formula & space group & case & lab value & method & remark & result \\
\hline
HfZrTiN$_3$ & P3m1, No. 156 & - & - & PBEsol & - & incompressibility 276 GPa \\
Bi$_2$InSbTe$_6$ & Cm, No. 8 & 2D sheet, layer count 1 & - & PBE+D3(BJ) & doubtful & hole eff. mass (directional harmonic avg.) 0.304 m0 \\
Cd$_2$NF & R$\bar{3}$m, No. 166 & (11$\bar{2}$0) slab, 6.9 Å thick & - & PBEsol+D3(BJ) & doubtful & near-Fermi-level density of states (DOS, window half-width ≈ 0.2 eV) 0.182 states/eV per atom \\
Ni2P2S3Te3 & Cm & sheet, 1 layer & - & LDA & - & near-Fermi-level density of states (DOS, window half-width ≈ 0.2 eV) 0.418 states/eV per atom \\
tetradymite-type Bi$_2$SeTe$_2$ & - & - & - & MACE-MPA-0+D3(BJ) (machine-learned potential) & - & V/N 32.1 Å³/atom \\
C40 NbSi$_2$ & P6$_4$22, No. 181 & (0001) slab, 4.4 Å thick & - & r2SCAN & - & mean NN distance 2.568 Å; vertical distance between the film's topmost and bottommost nuclei 2.289 Å; closest atom–atom distance 2.565 Å \\
Fe$_3$Sn & P6$_3$/mmc, No. 194 & (0001) slab, 6.4 Å thick & - & PBEsol & - & electron work function 4.69 eV \\
chalcostibite CuSbS$_2$ & - & (100) slab, 15.0 Å thick & bulk CuSbS2 (Pnma): band gap = 1.4 eV (powder, diffuse reflectance) & HSE06 & - & calculated VBM–CBM gap 0.93 eV \\
ordered CuCl$_{0.5}$I$_{0.5}$ & Pmc2$_1$, No. 26 & - & - & PBE+D3(BJ) & - & hole eff. mass (directional harmonic avg.) 0.562 m0 \\
nickeline (NiAs) & - & - & formation enthalpy = -73.3 kJ/mol (298.15 K) & PBEsol & - & formation energy from the elements -0.34 eV per atom \\
NiCu$_2$ & Fm$\bar{3}$m, No. 225 & (111) slab, 19.0 Å thick & - & LDA & doubtful: it includes the strain energy of another functional's geometry & surface formation energy 1.32 J/m2 \\
FeB-type TiSi & - & (100) slab, 6.5 Å thick & bulk TiSi (Pnma): band gap = 0 eV (metallic, no gap) & r2SCAN & doubtful: so small a gap may close between the k-points & calculated VBM–CBM gap 0.05 eV \\
Y$_6$GaC$_2$Pb & P4/mmm, No. 123 & - & - & PBE & - & near-Fermi-level density of states (DOS, window half-width ≈ 0.4 eV) 0.291 states/eV per atom \\
Ag$_2$Li$_4$BiSb & P4/nmm, No. 129 & - & - & PBE+D3(BJ) & doubtful & near-Fermi-level density of states (DOS, window half-width ≈ 0.4 eV) 0.167 states/eV per atom \\
rhombohedral Bi$_2$Se$_3$ & - & 2D sheet, 2L & Bi2Se3 (tetradymite-type, 2 quintuple layers, R-3m): optical gap = 0.8 eV (few layers, film, 2 layers, optical absorption) & PBE+D3(BJ) & - & calculated minimum direct energy gap 0.525 eV \\
ordered SnS$_{0.5}$Te$_{0.5}$ & R$\bar{3}$m, No. 166 & (11$\bar{2}$0) slab, 4.3 Å thick & - & PBE & - & ionization potential 4.74 eV \\
β-NbNO & - & (001) slab, 5.1 Å thick & NbNO (P21/c): optical gap = 2.1 eV (at an unstated temperature, on a film) & PBE & - & calculated minimum direct energy gap 1.696 eV \\
Pt2Pd2Se4TeS3 & - & sheet & - & r2SCAN & - & CBM effective mass 1.31 m0 \\
CuPt-ordered Ga$_{0.5}$Al$_{0.5}$As & R3m, No. 160 & (11$\bar{2}$0) slab, 16.0 Å thick & - & HSE06@PBE & - & calculated VBM–CBM gap 1.54 eV \\
MgSnSb$_2$ & R3m, No. 160 & boron replacing tin, substituted fraction x = 1/7 & - & WC & doubtful: it includes the strain energy of another functional's geometry & substitution energy 1.89 eV \\
TaB & Fm$\bar{3}$m, No. 225 & neutral missing tantalum atom, 32-atom cell, Ta-rich growth conditions & - & PBEsol & - & formation energy 7.19 eV \\
In$_8$Al$_2$P$_6$Sb$_3$As & Pm, No. 6 & - & - & PET-MAD-S 1.6 (machine-learned potential) & - & v$_L$ (polycrystal) 4.399 km s⁻¹; shear sound speed (polycrystalline) 2.354 km s⁻¹; θ$_D$^el 259.6 K \\
ZrPtSi$_2$ & Pmn2$_1$, No. 31 & (100) slab, 4.1 Å thick & - & PBEsol & - & electron work function 4.50 eV \\
HfS$_2$ & P6$_3$mc, No. 186 & - & - & LDA & - & V/N 21.0 Å³/atom \\
H$_4$MgCdO$_4$ & C2/m, No. 12 & 2D sheet, 2L & - & PBEsol+D3(BJ) & - & ionization potential 4.00 eV \\
NbN & I4$_1$md, No. 109 & (110) slab, 9.3 Å thick & - & PBE & - & CBM depth below vacuum 2.65 eV \\
SrCl$_2$ & Pnnm, No. 58 & (100) slab, 13.2 Å thick & - & PBEsol & - & ionization potential 7.52 eV \\
Nb$_2$O$_5$ & Pbam, No. 55 & - & Nb2O5 (phase not stated): band gap = 3.4 eV (n-type) & HSE06@PBE & - & calculated VBM–CBM gap 4.37 eV \\
TiNbRu$_2$ & P4/mmm, No. 123 & - & - & r2SCAN & doubtful & near-Fermi-level density of states (DOS, window half-width ≈ 0.4 eV) 0.760 states/eV per atom \\
zinc-blende BeS & - & - & band gap = 5.5 eV & HSE06 & - & calculated VBM–CBM gap 4.12 eV \\
SnPbSSe & R3m & neutral Sn-on-Pb antisite, 28-atom cell & - & PBEsol & - & mean outward NN displacement Δr around the defect -0.051 Å; maximum host-atom displacement 0.065 Å \\
HfZrS$_2$Se$_2$ & P2/m, No. 10 & 2D sheet, 2L & - & PBE+D3(BJ) & - & CBM depth below vacuum 5.29 eV \\